| Crystal | Symmetry | Case | experiment | Functional | Remark | Result |
|---|---|---|---|---|---|---|
| rock-salt SnSb | Fm-3m | - | volume 28.79 Å³/atom (diffraction) | MACE-MPA-0 (machine-learned potential) | - | volume 29.3 Å3/atom |
| wurtzite CdO | P63mc | - | CdO (phase not stated): smallest direct gap 2.28 eV (100 K, thermoreflectance) | r2SCAN+D3(BJ) | doubtful: the gap is so narrow that the bands may be crossed or inverted | calculated direct gap E_g,dir 0.143 eV |
| orthorhombic CrCsF5 | Pmc21 | - | - | PBE+U | - | cell parameter a 5.710 Å; b 8.161 Å; c-axis lattice parameter 11.17 Å |
| CdCl2 | R-3m | +0.75% biaxial strain in the (0001) plane | unstrained CdCl2 (R-3m): volume 24.94 Å³/atom (diffraction) | r2SCAN+D3(BJ) | - | volume 24.9 Å3/atom |